When AgInSn [P2/m] is calculated with r²SCAN, the lattice parameter along the a axis is 6.837 Å, the unit cell dimension b is 3.066 Å, the unit-cell edge length c is 6.920 Å, the volumetric mass density is 8.154 g/cm3, the average nearest-neighbour interatomic distance is 2.994 Å and the β angle of the conventional unit cell is 106.6 °.
We ran PBEsol on La_{Sr} in SrCr2P2 [I4/mmm] (1 in 5) and found that its lattice parameter along the a axis is 3.722 Å, its unit-cell edge length c is 12.21 Å, its average nearest-neighbor distance at the 8-coordinate dopant site is 3.106 Å and its volumetric strain based on volume per atom is -0.842 %.
We ran r²SCAN on N_{O} (site 1 of 4) in MgW2O6 [Pmn2_1] (1 in 24) and found that its lattice parameter along the a axis is 7.471 Å, its unit cell dimension b is 5.366 Å, its unit-cell edge length c is 5.144 Å, its average nearest-neighbor distance at the 3-coordinate dopant site is 1.979 Å and its volumetric strain based on volume per atom is -0.151 %.
When Sc4ZnC2Bi [P-6m2] is calculated with r²SCAN, the lattice parameter along the a axis is 3.375 Å, the unit-cell edge length c is 14.65 Å, the volumetric mass density is 5.493 g/cm3, the average nearest-neighbour interatomic distance is 2.494 Å and the separation of the closest pair of atoms is 2.249 Å.
When As_{Cu} in CuSiO3 [Pmma] (1 in 6) is calculated with r2SCAN+D3(BJ) (remark: not the ground state), the lattice parameter along the a axis is 9.189 Å, the unit cell dimension b is 2.818 Å, the unit-cell edge length c is 4.745 Å, the average nearest-neighbor distance at the 4-coordinate dopant site is 1.946 Å and the volumetric strain based on volume per atom is 8.404 %.
We ran r²SCAN on Ga4Al3P7 [I-4m2] and found that its lattice parameter along the a axis is 3.865 Å and its unit-cell edge length c is 38.22 Å.
When Mg2Ti3AlS8 [R-3m] is calculated with r²SCAN, the lattice parameter along the a axis is 7.262 Å and the unit-cell edge length c is 18.09 Å.
We ran r²SCAN on Si4C3Ge [Pmm2] and found that its lattice parameter along the a axis is 3.156 Å, its unit cell dimension b is 6.711 Å and its unit-cell edge length c is 4.663 Å.
When P_{N} in Co4N [Pm-3m] (1 in 8) is calculated with r²SCAN, the lattice parameter along the a axis is 3.729 Å, the average nearest-neighbor distance at the 6-coordinate dopant site is 2.137 Å and the volumetric strain based on volume per atom is 1.925 %.
We ran r2SCAN+rVV10 on As substituting for Se (site 2 of 5) in Zr2Sn2S3Se5 [P3m1] (1 in 20) and found that its lattice parameter along the a axis is 3.754 Å, its unit-cell edge length c is 24.23 Å, its average nearest-neighbor distance at the 3-coordinate dopant site is 2.673 Å and its volumetric strain based on volume per atom is -0.444 %.
When Cd substituting for Ga in NbCo2Ga [Fm-3m] (1 in 8) is calculated with r²SCAN, the lattice parameter along the a axis is 5.945 Å, the average nearest-neighbor distance at the 8-coordinate dopant site is 2.641 Å and the volumetric strain based on volume per atom is 1.065 %.
When CaHf3Pd12 [P4/mmm] is calculated with r²SCAN, the lattice parameter along the a axis is 4.003 Å and the unit-cell edge length c is 16.06 Å.
We ran r²SCAN on Lu_{Sc} in Sc2Si3 [Fdd2] (1 in 12) and found that its lattice parameter along the a axis is 9.049 Å, its unit cell dimension b is 13.76 Å, its unit-cell edge length c is 5.342 Å, its average nearest-neighbor distance at the 9-coordinate dopant site is 2.892 Å and its volumetric strain based on volume per atom is 0.713 %.
When Pd_{Ag} in chalcopyrite AgGaS2 (25% Pd) is calculated with HSE06, the lattice parameter along the a axis is 5.787 Å, the unit-cell edge length c is 10.21 Å, the average nearest-neighbor distance at the 4-coordinate dopant site is 2.476 Å and the volumetric strain based on volume per atom is -1.800 %.
We ran r²SCAN on MgInVCl6 [P312] and found that its lattice parameter along the a axis is 6.388 Å, its unit-cell edge length c is 6.553 Å, its volumetric mass density is 2.888 g/cm3, its average nearest-neighbour interatomic distance is 2.487 Å and its separation of the closest pair of atoms is 2.407 Å.
When YbBi2O4Cl [P4/mmm] is calculated with r²SCAN, the lattice parameter along the a axis is 3.861 Å and the unit-cell edge length c is 8.898 Å. Measurements on YbBi2O4Cl (P4/mmm) find a = 3.827, c = 8.856 Å.